Compound	Symmetry	experiment	Theory	Average volume per atom [Å³/atom]
CrCl2	Pnnm, #58	volume = 23.00 Å³/atom (diffraction)	r2SCAN-L	23.4